Formula & Space group & Case & Functional & Remark & Result & lab value \\
\hline
ilmenite-type TiMgO$_3$ & - & - & HSEsol & - & enthalpy of formation -3.19 eV per atom & formation enthalpy -1570 kJ/mol, or -3.26 eV/atom (298 K, Kubaschewski's thermochemical tables) \\
BiCu18Sc17O36 & P-3m1 & - & r2SCANh & - & density 4.82 g/cm³; energy relative to the most stable decomposition products 16 meV/atom & - \\
ordered ZrGe$_{0.5}$Si$_{0.5}$Te & P$\bar{4}$m2 & - & r2SCAN+rVV10 & - & density 6.60 g/cm³; cohesive energy E$_c$ 5.22 eV per atom; electronic DOS g(E$_F$) 0.195 per eV per atom & - \\
BiLa$_2$N & P4/nmm & - & r²SCAN & - & net spin moment 0.00 μB/atom & - \\
Al$_2$Mg$_2$Se$_3$S$_2$ & P$\bar{3}$m1 & - & DD-RSH-CAM with spin-orbit coupling & - & theoretical bandgap energy 2.85 eV & - \\
Al$_2$FeZr$_6$ (11$\bar{2}$0) & P$\bar{6}$2m & - & r²SCAN & - & DFT-r2SCAN adsorption energy of atomic fluorine -2.963 eV & - \\
SnAl$_2$O$_5$ & Cmcm & Cr-for-Al substitution & r2SCAN, against HSE06's band edges & - & E$_C$ − E$_D$ 2.60 eV; depth of the defect's deepest level from the nearer band edge 2.50 eV & - \\
NiZnGe$_2$O$_6$ & R3 & - & HSE06 & - & V/N 9.7 Å³ per atom & - \\
PtPbTe (100) & P2$_1$3 & slab: large & learned potential, on a structure that it relaxed and DFT didn't & - & adsorption energy of OH predicted by a machine-learned interatomic potential on its own optimized structure, with no DFT optimization 0.70 eV; adsorption energy of OOH predicted by a machine-learned interatomic potential on its own optimized structure, with no DFT optimization 4.25 eV; ΔΔE_ads(OH − OOH) (relaxed and evaluated with the same ML potential, not DFT-relaxed) -3.55 eV & - \\
CaCuZnGe2 & I-4m2 & (103) surface & r²SCAN & - & H$_2$O adsorption energy (r2SCAN) -0.74 eV; NH$_3$ adsorption energy (r2SCAN) -0.84 eV; adsorption energy of H$_2$O relative to that of NH$_3$ at the r²SCAN level 0.097 eV & - \\
TiS & P4/nmm & - & r²SCAN & the magnetic order is undecided & net spin moment 0.14 μB/atom & - \\
ZnLaCsTe$_3$ & Cmcm & - & r²SCAN & - & density 5.01 g/cm³; energy relative to the most stable decomposition products -5 meV/atom; cohesive energy E$_c$ 3.52 eV per atom & density 5.248 g/cm³ (orthorhombic, 153 K, calculated from X-ray cell) \\